DFT results

- WMoTeSe3 in Pmn21, temperature: 600, bands: hse06, carriers: electrons, doping: 19: phonons at Γ and the response to a field (r²SCAN+rVV10) static permittivity, as AMSET was given it 13.4, polar phonon's effective energy 29 meV
- BaMn<sub>2</sub>OTe<sub>2</sub> in Imm2: r²SCAN+rVV10 volume 28 Å³/atom
- zincblende MnSe in F-43m: DFT-r2SCAN largest atomic moment 4.25 μB, magnetisation 0.00 T, lead of parallel spins over the best other order -137 meV per magnetic atom
- ZrGeSb in P4/nmm, spin-orbit: if heavy: the bands' velocities (r²SCAN, with PBEsol's spin-orbit correction) plasma energy in r2SCAN, with any correction for spin-orbit coupling 4.33 eV
- Ag<sub>3</sub>Sn<sub>3</sub>Ge<sub>2</sub>P<sub>6</sub> in I-43m, (100) surface plane: r²SCAN+rVV10 surface energy 1.1 J/m2
- SmNiC2 in Amm2: phonons alone in PBEsol, at 300 K mean free path of electrons at 300 K 3.4 nm
- In<sub>2</sub>GeS in Pna2<sub>1</sub>, (210) surface plane: DFT-r2SCAN surface energy 0.5 J/m2
- CaLu<sub>2</sub>O<sub>4</sub> in Fd-3m: TASK theoretical excess of the least direct gap over the band gap in TASK 0.03 eV
- V2TcFe in Fm-3m: DFT-r2SCAN root-mean-square Fermi velocity 3.99 10⁵ m/s
- marcasite-type RuAs2 in Pnnm: strained cells' levels (r²SCAN, without spin-orbit coupling) electrons' deformation potential 1.5 eV
- Li<sub>2</sub>CuAl in F-43m: DFT-r2SCAN phonon-limited resistivity at 300 K along the best direction in r2SCAN 6.33 μΩ cm, ratio of the highest to the lowest resistivity by direction in r2SCAN 1.00, phonon-limited resistivity at 77 K by Ziman's formula in r2SCAN 0.73 μΩ cm, rise of the phonon-limited resistivity with temperature at 300 K in r2SCAN 0.397 % per K, Drude lifetime of the electrons at 300 K in r2SCAN 12.3 fs, plasma energy in r2SCAN 7.93 eV
- K<sub>4</sub>GeTe<sub>4</sub> in P-43n: r²SCAN+rVV10 shear modulus 8 GPa, Young's modulus 20 GPa
- Li<sub>4</sub>Ta<sub>3</sub>NbO<sub>12</sub> in R3, (10-17) surface plane: DFT-r2SCAN surface energy 1.3 J/m2
- Zr<sub>5</sub>Pb<sub>3</sub> in P6<sub>3</sub>/mcm: DFT-r2SCAN density 9.47 g/cm³, cohesive energy 4.99 eV/atom, states at Fermi level 0.55 per eV per atom
- PaSiTe in I4/mmm: r²SCAN+rVV10 formation energy -0.8 eV/atom
- LuHfHO3 in R3m: DFT-r2SCAN bulk modulus 200 GPa
- AgMgBe2AlTe5 in P1: r²SCAN+rVV10 volume 27 Å³/atom
- Co<sub>4</sub>Ni<sub>3</sub>Cu in P-6m2: DFT-r2SCAN bulk modulus 213 GPa
- Ba2CeO4 in Pbam: DFT-HSE06 highest vibration at Γ, without the longitudinal shift, in HSE06 568 cm⁻¹, strength of the strongest infrared line in HSE06 1771 km/mol per formula unit, strength per volume of all the infrared lines in HSE06 45.73 km/mol per Å³, share of the strongest infrared line in the strength of all, in HSE06 30 %, frequency of the strongest infrared line in HSE06 202 cm⁻¹
- TiNb<sub>2</sub>B in Cmcm: DFT-r2SCAN density 7.09 g/cm³, energy above competing phases 63 meV/atom, cohesive energy 6.32 eV/atom, states at Fermi level 1.02 per eV per atom
- BiS<sub>2</sub> in C2/m: r²SCAN+rVV10 bulk modulus 38 GPa; vs lab value: bulk modulus = 35.5 GPa (monoclinic high-pressure phase, powder XRD in diamond anvil cell)
- K<sub>6</sub>NaCaSc(CN<sub>2</sub>)<sub>6</sub> in R3m: DFT-r2SCAN density 2.32 g/cm³, energy above competing phases -4 meV/atom, cohesive energy 5.03 eV/atom
- ZrNH in P-62m: HSE06 with spin-orbit coupling where it matters, averaged at 300 K, over all directions mean hole mass in HSE06 0.57 mₑ
- Lu<sub>2</sub>Y in P6/mmm: DFT-r2SCAN bulk modulus 43 GPa
- KAl<sub>2</sub>GeAs in P6<sub>3</sub>mc: r²SCAN+rVV10 theoretical band gap 0.6 eV
- Fe<sub>6</sub>Ga<sub>2</sub>B in P-62m: DFT-r2SCAN formation energy -0.1 eV/atom
- pyrochlore La2Hf2O7 in Fd-3m, temperature: 300: DFT-r2SCAN lattice thermal conductivity in its best direction at 300 K by the Boltzmann equation in r2SCAN 3.01 W/(m K), mean lattice thermal conductivity with one isotope of each element at 300 K by the Boltzmann equation in r2SCAN 3.02 W/(m K), share of the heat-carrying phonons' scattering that is by four-phonon collisions at 300 K by the Boltzmann equation in r2SCAN 15.0 %, free path beyond which half of the heat is carried at 300 K by the Boltzmann equation in r2SCAN 20.8 nm, lattice thermal conductivity along a at 300 K by the Boltzmann equation in r2SCAN 3.01 W/(m K), lattice thermal conductivity along b at 300 K by the Boltzmann equation in r2SCAN 3.01 W/(m K)
- TeO<sub>2</sub> in P3<sub>2</sub>21, (11-20) surface plane: DFT-r2SCAN (remark: perhaps lowered by a distortion) surface energy 0.6 J/m2
- eskolaite (Cr<sub>2</sub>O<sub>3</sub>), double counting: following, bands: r2scan, kelvin: 600, wavelength: 633: r²SCAN+DMFT at 600 K with no U on the anions, paramagnetic, at long wavelengths long-wave refractive index by DMFT 2.53; vs lab value: Cr2O3 (eskolaite, R-3c): refractive index = 2.5 (approximate value)
- LiLuFeH<sub>6</sub> in F-43m, temperature: 300: DFT-r2SCAN lattice thermal conductivity along c at 300 K by the Boltzmann equation in r2SCAN 6.15 W/(m K)
- BiNi<sub>2</sub>ScO<sub>6</sub> in R3: r²SCAN+U bulk modulus 171 GPa
- Li<sub>2</sub>CuBi in F-43m, (111) surface plane: DFT-r2SCAN surface energy 0.5 J/m2